{"compound": "tetragonal Pb3Si", "space_group": "P-4m2", "method": "r2SCAN+rVV10", "volume per atom [Å³/atom]": 35}
{"compound": "BaNd2Mn2O7", "space_group": "I4/mmm", "method": "r2SCAN", "volume per atom [Å³/atom]": 13}
{"compound": "Y2Ir2O7", "space_group": "Fd-3m", "method": "r2SCAN+rVV10", "volume per atom [Å³/atom]": 12}
{"compound": "rhombohedral Ca2Sn3O8", "space_group": "R-3m", "method": "HSE06", "volume per atom [Å³/atom]": 14}
{"compound": "orthorhombic HgCd2Se2S", "space_group": "Imm2", "method": "r2SCAN+rVV10", "volume per atom [Å³/atom]": 27}
{"compound": "rhombohedral TlGe3SbTe5", "space_group": "R3m", "method": "r2SCAN+rVV10", "volume per atom [Å³/atom]": 29}
{"compound": "zinc blende ZnSe", "space_group": "F-43m", "method": "r2SCAN+rVV10", "volume per atom [Å³/atom]": 22, "lab value": "volume 22.55 Å³/atom (diffraction)"}
{"compound": "orthorhombic TaNiTe2", "space_group": "Pmna", "method": "r2SCAN+rVV10", "volume per atom [Å³/atom]": 23}
{"compound": "cubic Al3TiN4", "space_group": "Pm-3m", "method": "PBEsol", "volume per atom [Å³/atom]": 9}
{"compound": "monoclinic Ta7S12", "space_group": "C2/m", "method": "r2SCAN+D4", "volume per atom [Å³/atom]": 19}
{"compound": "inverse perovskite Pr3InN", "method": "r2SCAN", "volume per atom [Å³/atom]": 26, "lab value": "volume 25.14 Å³/atom (diffraction)"}
{"compound": "Cu2Hg3S4", "space_group": "C2/c", "method": "r2SCAN", "volume per atom [Å³/atom]": 22}
{"compound": "rhombohedral AgAsSe2", "space_group": "R-3m", "method": "r2SCAN", "volume per atom [Å³/atom]": 21, "lab value": "volume 22.54 Å³/atom (diffraction)"}
{"compound": "NaB6", "space_group": "Pm-3m", "method": "PBEsol", "volume per atom [Å³/atom]": 10}
{"compound": "monoclinic BaCu2Ga2", "space_group": "C2/m", "method": "r2SCAN", "volume per atom [Å³/atom]": 22}
{"compound": "trigonal calcium magnesium nitride", "space_group": "P-3m1", "method": "r2SCANh", "volume per atom [Å³/atom]": 13}
{"compound": "Ca3GeO", "space_group": "Pnma", "method": "r2SCAN+rVV10", "volume per atom [Å³/atom]": 21, "lab value": "volume 21.12 Å³/atom (diffraction)"}
{"compound": "Ti3PbC2", "space_group": "P63/mmc", "system": "no spin", "method": "r2SCAN", "volume per atom [Å³/atom]": 14}
{"compound": "C15 PuPt2", "method": "r2SCAN", "volume per atom [Å³/atom]": 19, "lab value": "volume 18.53 Å³/atom (diffraction)"}
{"compound": "orthorhombic Th3Co2Si3", "space_group": "Cmcm", "method": "r2SCAN", "volume per atom [Å³/atom]": 20}
{"compound": "cation-ordered orthorhombic zinc titanium nitride", "method": "r2SCAN", "volume per atom [Å³/atom]": 12}
{"compound": "cubic Pa15SnN16", "space_group": "Im-3m", "method": "r2SCAN", "volume per atom [Å³/atom]": 15}
{"compound": "tetragonal CsAuI2Br", "space_group": "I4/mmm", "method": "r2SCAN+rVV10", "volume per atom [Å³/atom]": 38}
{"compound": "LiVO(AsO4)", "space_group": "Pnma", "method": "r2SCAN+U", "volume per atom [Å³/atom]": 11, "lab value": "volume 11.39 Å³/atom (diffraction)"}